First-principles data

| Crystal | Symmetry | experiment | Method | Calculated E_gap [eV] |
|---|---|---|---|---|
| tetragonal LaRhIn₅ | P4/mmm, No. 123 | band gap = 0 eV (a metal, no gap) | HISS+SOC | 0.00 |